Calculated properties

TaVNi in Cmcm by r²SCAN → theoretical density 11.58 g cm⁻³, decomposition energy (negative if stable) 29 meV atom⁻¹, atomization energy per atom 5.96 eV/atom, total DOS at the Fermi energy 0.88 per eV per atom
Th3Pt3Bi4 in I-43d by GGA-PBE → magnetization M 0.00 μB per atom
ZnFeInO4 in R3m by r²SCAN+U+rVV10 → formation energy -1.78 eV/atom
La3HgN in Imma, treated as non-magnetic by r²SCAN → formation energy -0.94 eV/atom
La2Lu2IrAu3 in Pmm2, treated as non-magnetic by r²SCAN → formation energy -0.90 eV/atom
CsMnSbSe4 in I-4 by r²SCAN → calculated energy gap 1.58 eV
Ni2Si in Pnma by r²SCAN → minimum plasma energy ħω_p over all directions 4.16 eV, maximum directional plasma frequency ω_p,max 4.50 eV, rms electron velocity at the Fermi level 3.97 10⁵ m/s, product of bulk resistivity and electron mean free path 11.6 10⁻¹⁶ Ω m², resistivity–mean free path product along the most favorable axis 10.5 10⁻¹⁶ Ω m², ρλ figure of merit along the least favorable axis 12.9 10⁻¹⁶ Ω m²
RuIrVO6 in P4_2nm by r²SCAN → magnetization M 0.22 μB per atom
Lu2CTe in P63/mmc by r²SCAN → rigidity modulus 70 GPa, Young's modulus E 170 GPa
SrB8O7N4 in P1 by r²SCAN → bulk modulus B 78 GPa
MgVO2 in R-3m by r²SCAN+U → calculated smallest valence-to-conduction band separation at the same k-point 2.68 eV
Na2MgI4 in I-4 by diffusion Monte Carlo on cohesion (with LDA's fixed nodes, against r²SCAN) → DMC correction to E_coh 0.07 eV/atom
Cs2PbCuF6 in I4/mmm by r²SCAN → atomic volume 18.4 Å³/atom
NaHCl2 in P63/mmc by rev-vdW-DF2 → magnetization M 0.00 μB per atom
LiFeF4 in I4_1md by a study of an altermagnet's splitting in HSE06 (with r²SCAN's k-mesh correction) → average altermagnetic splitting ⟨ΔE⟩ from HSE06 0.063 eV
SrPtGe2As in I4mm by GGA-PBEsol → Allen–Dynes logarithmic average frequency 14.8 meV, λ⟨ω²⟩ 93 meV²
Rb2CuMoCl6 in P-6m2 by r²SCAN+rVV10 → theoretical density 3.69 g cm⁻³, decomposition energy (negative if stable) 48 meV atom⁻¹, atomization energy per atom 3.54 eV/atom
RbTbTe2 in R-3m by GGA-PBE → formation energy -1.40 eV/atom
Pt3B in P6_3/mcm by r²SCAN → magnetization M 0.00 μB per atom
RbAuO2 in Cmcm by r²SCAN, from the elastic constants → longitudinal elastic wave velocity of the polycrystalline aggregate 2.92 km/s, polycrystalline transverse sound velocity 1.54 km/s, Debye temperature θ_D calculated from elastic constants 154 K
Hf3Ni2Be7 in R-3m by r²SCAN → magnetization M 0.16 μB per atom
La3GeN in P4/mmm by r²SCAN → theoretical density 6.78 g cm⁻³, atomization energy per atom 5.06 eV/atom, total DOS at the Fermi energy 0.477 per eV per atom
Y2MgN in P63/mmc by r²SCAN → atomic volume 22.1 Å³/atom
PbHgF4 in Pmc2_1 by optB86b-vdW → atomic volume 14.6 Å³/atom
NiSb2 in I4/mcm by r²SCAN → atomic volume 20.0 Å³/atom; vs observed: NiSb2 (Pnnm): volume = 19.00 Å³/atom (diffraction)
hcp Mg in P63/mmc by r²SCAN → theoretical density 1.79 g cm⁻³, decomposition energy (negative if stable) -1 meV atom⁻¹, atomization energy per atom 1.71 eV/atom, total DOS at the Fermi energy 0.37 per eV per atom; vs observed: density = 1.74 g/cm³ (hex), cohesive energy = 1.53 eV per atom (sublimation energy)
CsPtSn in P-43m by HSE → calculated smallest valence-to-conduction band separation at the same k-point 0.70 eV
TlAu3I4 in P-1 by r²SCAN → atomic volume 36.4 Å³/atom
Na4UO5 in I4/m by GGA-PBE → theoretical density 4.96 g cm⁻³, decomposition energy (negative if stable) -55 meV atom⁻¹, atomization energy per atom 4.95 eV/atom
A-site-ordered perovskite LuCu3Fe4O12 by GGA-PBE → theoretical density 6.79 g cm⁻³, decomposition energy (negative if stable) 25 meV atom⁻¹, atomization energy per atom 4.89 eV/atom, total DOS at the Fermi energy 0.50 per eV per atom
B2H5Cl in P2_1/m by r²SCAN+D4 → formation energy -0.23 eV/atom
Lu2CuBeO5 in P4/nmm by GGA-PBE → formation energy -2.46 eV/atom